Computed values

## Ba4La2Cu4Ta2O17 (P4/mmm)
r2SCAN results
volume per atom: 13.1 Å^3/atom

## AgZnGaTe3 (Cm)
r2SCAN+rVV10 results
mass density: 5.87 g/cm^3
signed distance to the hull of all other phases (positive above): 17 meV atom⁻¹
E_coh: 2.93 eV atom⁻¹

## ZrO (C2/m)
r2SCAN results
modulus of rigidity: 86 GPa
tensile modulus: 221 GPa

## Nd5NiBi2 (Pbam), (100) surface plane
r2SCAN results
E_vac − E_F: 2.94 eV

## A15 Zr3Au (Pm-3n), (321) surface
r2SCAN results
E_vac − E_F: 3.46 eV

## AlVO4 (I-43d), face: (1 1 0)
r2SCAN results
γ_(110) for the most stable termination: 0.90 J m⁻²

## cubic BaF2
HSE06 results
theoretical band gap E_g: 8.77 eV
experiment: band gap = 11.0 eV (cubic fluorite)

## Ca4SnS5 (C2/m), (001) surface
r2SCAN results
VBM depth below vacuum: 4.91 eV

## Al2Te2S (P-3m1)
r2SCAN+rVV10 results
volume per atom: 29.9 Å^3/atom

## ordered Mg0.75Cd0.25In1.25Ga0.75S4 (P1)
r2SCAN results
magnetization M: 0.00 Bohr magnetons per atom

## Ag2In8As7Te3 (Cm)
r2SCAN results
E_form: -0.33 eV atom⁻¹

## Cd5Be2O7 (C2)
G0W0 with spin-orbit coupling results
theoretical band gap E_g: 2.08 eV

## K2AgSbS3 (P213), (100) surface plane
r2SCAN+rVV10 results
VBM depth below vacuum: 4.67 eV

## K7Cu5Au24 (Immm)
r2SCAN results
mass density: 11.70 g/cm^3
signed distance to the hull of all other phases (positive above): 15 meV atom⁻¹
E_coh: 3.21 eV atom⁻¹
N(E_F): 0.22 per eV per atom

## MoPt2-type WPt2, (101) surface plane
PBEsol results
surface energy σ: 2.39 J m⁻²

## TlAg47S24 (Amm2), (001) surface
r2SCAN results
surface energy σ: 0.27 J m⁻²

## Ag4Ru4O13 (F-43m)
r2SCAN results
volume per atom: 12.3 Å^3/atom

## CaAl2O4 (P21/m)
HSE06 results
theoretical direct band gap: 5.33 eV
mass density: 3.71 g/cm^3
experiment: CaAl2O4 (monoclinic, P21/c): density = 2.98 g/cm³ (298 K)

## ZrN (R-3m)
r2SCAN results
mass density: 7.24 g/cm^3
signed distance to the hull of all other phases (positive above): 33 meV atom⁻¹
E_coh: 7.16 eV atom⁻¹
N(E_F): 0.34 per eV per atom
experiment: ZrN (NaCl type, Fm-3m): cohesive energy = 7.52 eV per atom; ZrN (cubic, Fm-3m): density = 7.32 g/cm³ (293 K)

## BiPtTe (P213)
r2SCAN+rVV10 results
mass density: 11.80 g/cm^3
signed distance to the hull of all other phases (positive above): -14 meV atom⁻¹
E_coh: 4.09 eV atom⁻¹
N(E_F): 0.46 per eV per atom
experiment: BiPtTe (maslovite, Pa-3): density = 11.81 g/cm³ (calculated from X-ray cell)

## Li2CdSiS4 (Pmn21)
r2SCAN results
mass density: 2.84 g/cm^3
signed distance to the hull of all other phases (positive above): -31 meV atom⁻¹
E_coh: 3.73 eV atom⁻¹
experiment: density = 2.88 g/cm³ (orthorhombic, X-ray density)

## Er4Lu3Pd4 (I4/mmm)
r2SCAN results
volume per atom: 23.0 Å^3/atom

## ZnSnF6 (R-3)
r2SCAN+rVV10 results
volume per atom: 12.7 Å^3/atom
experiment: volume = 13.55 Å³/atom (diffraction)

## La2CuAlO6 (P21/c)
r2SCAN results
volume per atom: 11.2 Å^3/atom